Computed values

With PBEsol0, we obtain for CsVBr₃ (space group P6₃/mmc) (remark: not the ground state) a magnetic moment per atom of 0.60 μB per atom. Calculations on Mn₂S₂TeSe (space group P2/m) (2 + 2 superlattice) with rev-vdW-DF2 yield a magnetic moment per atom of 0.89 μB per atom. With HSE06, we obtain for a nanosheet of vanadium(IV) telluride (VTe₂) a magnetic moment per atom of 0.33 μB per atom. Calculations on Heusler TiCo2Sn (space group Fm-3m) with LDA yield a magnetic moment per atom of 0.41 μB per atom. In experiments on it, the saturation moment per atom is 0.49 μB. Calculations on CoPtAl2 (space group P21) with LAK yield a magnetic moment per atom of 0.27 μB per atom. Calculations on MnCrRhCo (space group P4/mmm) (2 + 2 superlattice) with PBEsol yield a magnetic moment per atom of 1.73 μB per atom. With WC, we obtain for LaCeBr₆ (space group P6̄) a magnetic moment per atom of 0.12 μB per atom. Calculations on Co₂AuZn (space group C2/m) with LDA yield a magnetic moment per atom of 0.67 μB per atom. Calculations on Bi₂ScFeO₆ (space group R3) (1 + 1 superlattice) with PBE yield a magnetic moment per atom of 0.50 μB per atom. With r²SCAN, we obtain for a nanosheet of cobalt diiodide (CoI₂) a magnetic moment per atom of 1.00 μB per atom. Calculations on FeB (space group Pnma) with r²SCAN yield a magnetic moment per atom of 0.89 μB per atom. Experiment gives FeB (Pnma) a saturation moment per atom of 0.56 μB (extrapolated to 0 K). Calculations on a nanosheet of cobalt dibromide (CoBr₂) (two layers, turned 180°, Br over a deeper Br) with LDA (VWN) yield a magnetic moment per atom of 1.00 μB per atom. Calculations on CoIr (space group P3̄m1) (3 + 3 superlattice) with PBE yield a magnetic moment per atom of 0.87 μB per atom. With PBE, we obtain for FeCoNi (space group I4mm) a magnetic moment per atom of 1.64 μB per atom. In the lab, Fe0.333Co0.333Ni0.333 (alloy, Fm-3m) shows a saturation moment per atom of 1.702 μB (5 K, SQUID magnetometry). Calculations on TaVC₂ (space group P6̄m2) with PBE yield a magnetic moment per atom of 0.17 μB per atom. With r²SCAN, we obtain for CeCuSn (space group P6₃/mmc) a magnetic moment per atom of 0.35 μB per atom. In experiments on it, the saturation moment per atom is 0.3333 μB (in a saturating field, 5 K, VSM magnetisation at 80 kOe). With AM05, we obtain for Fe₂PdPtNi₄ (space group Pm) (2 + 2 superlattice) a magnetic moment per atom of 1.16 μB per atom. Calculations on FeNiSeTe (space group P6̄m2) (4 + 4 superlattice) with RPBE yield a magnetic moment per atom of 0.57 μB per atom. With LDA, we obtain for AlVSe₂S₂ (space group P2/m) (2 + 2 superlattice) a magnetic moment per atom of 0.01 μB per atom. Calculations on CrFeCN (space group P6̄m2) (3 + 3 superlattice) with BLYP yield a magnetic moment per atom of 0.73 μB per atom. With WC, we obtain for TiVO₄ (space group Pnc2) a magnetic moment per atom of 0.17 μB per atom. Calculations on VTaO4 (space group I-4m2) with r²SCAN yield a magnetic moment per atom of 0.33 μB per atom. Calculations on MoWRu₄Co₂ (space group P6̄m2) (1 + 1 superlattice) with r²SCAN yield a magnetic moment per atom of 0.60 μB per atom. With AM05, we obtain for Ta₂NbVC₄ (space group P6̄m2) (1 + 1 superlattice) a magnetic moment per atom of 0.00 μB per atom.